Simulation summary

Task: estimate the GW (G0W0 from PBEsol) result for AlInN2 (#156).
Answer: calculated direct band gap 1.946 eV
Experimentally, Al0.5In0.5N (alloy, wurtzite, P63mc) has an optical gap of 2.56 eV (film, sputtered on sapphire, degenerate n-type 10^20-10^21 cm-3, Burstein-Moss shifted).

Q: What does PBEsol give for antifluorite Li2Te?
A: The bulk modulus K is 27 GPa.

Q: What does AM05 give for HgPZn (#216)?
A: The calculated band gap is 0.00 eV.

Q: What does PBEsol give for ZnTe (F-43m) (-1% biaxial strain in the (110) plane)?
A: The crystallographic density D_x is 5.811 g/cm³, the mean nearest-neighbor separation is 2.612 angstrom, the smallest first-neighbour distance of tellurium is 2.612 angstrom and the distance from Te to its farthest first-shell neighbor is 2.621 angstrom.
When unstrained ZnTe (cubic, F-43m) is measured, the density is 5.51 g/cm³ (298 K).

Q: What does LDA+SOC give for Mo5Pt2W (#115)?
A: The density of states N(E) averaged over approximately E_F ± 0.2 eV is 0.941 states/eV per atom.

Q: What does PBEsol give for niningerite (MgS) ([110]–[001] shear strain: +4.5%)?
A: The VRH shear modulus G is 54.84 GPa, the E_VRH is 133.4 GPa, the ΔE vs. the undeformed cell is 5.994 meV atom⁻¹, the shearing stress (τ) is 2.439 GPa and the Poisson's ratio (Voigt–Reuss–Hill average) is 0.217.

Task: estimate the PBE result for rock-salt ClLi (#225) (at 5 GPa).
Answer: Poisson's ratio (Voigt–Reuss–Hill average) 0.252, polycrystalline longitudinal sound velocity 6.331 km/s, v_t (polycrystal) 3.645 km/s and Debye temperature from elastic wave velocities 487.3 K
In the lab, ClLi (Fm-3m) at ambient pressure shows a transverse speed of sound of 3.06 km/s (at 298 K). In the lab, ClLi (NaCl structure, Fm-3m) at ambient pressure shows a Poisson's ratio of 0.248 (polycrystal, 298 K, Voigt-Reuss-Hill average of single-crystal constants, from single-crystal elastic constants). In the lab, ClLi (rock salt, Fm-3m) at ambient pressure shows a longitudinal speed of sound of 5.17 km/s (300 K, Hill average of single-crystal constants, ultrasonic pulse). In the lab, ClLi (rocksalt, Fm-3m) at ambient pressure shows a Debye temperature of 429 K (calorimetric, low-temperature limit).

Q: What does r2SCAN give for O4SiTi (#119) ([110] axis strained uniaxially by +2.4%)?
A: The calculated direct band gap is 2.655 eV.

Q: What does PBEsol give for TaWN (P3m1) (on the lattice of TaWC)?
A: The calculated band gap is 0.00 eV.

Q: What does LDA give for CaSb2Zn2 (#164) (-1.5% biaxial (0001) strain at constant perpendicular cell length)?
A: The calculated band gap is 0.00 eV.
In experiments on unstrained CaSb2Zn2 (P-3m1), the band gap is 0.26 eV (polycrystal, thermal gap from the Seebeck maximum).

Q: What does PBE give for 4H-SZn (#186)?
A: The calculated direct band gap is 2.044 eV.
In the lab, it shows a band gap of 3.85 eV (4H).

Task: estimate the rigid-ion Morse (force field) result for rutile SnO2 (P42/mnm) (remark: without LO-TO splitting).
Answer: top zone-centre optical mode 857 cm^-1
In experiments on it, the highest zone-centre phonon is 776 cm⁻¹ (rutile, single crystal, B2g, Raman).

Task: estimate the PET-OMAD-S (machine-learned potential) result for CsCl-type AlNi (at 5 GPa).
Answer: polycrystalline longitudinal sound velocity 6.580 km/s, v_t (polycrystal) 3.324 km/s and Debye temperature from elastic wave velocities 493.1 K

Q: What does rSCAN give for zinc-blende InP (at 6 GPa)?
A: The electron band mass is 0.10 m0.
Experiment gives InP (zincblende, F-43m) at ambient pressure an electron mass of 0.078 m_e.

Q: What does PBEsol give for Ga3Ni2 (#164) (biaxial ε_∥ = -1%, (0001) plane)?
A: The bulk resistivity at room temperature is 6.6 μΩ cm.

Q: What does PBE+D3(BJ) give for CdCl2-type CdBr2 (R-3m) (+1.5% uniaxial strain along [11-20])?
A: The average volume per atom is 29.2 Å³/atom.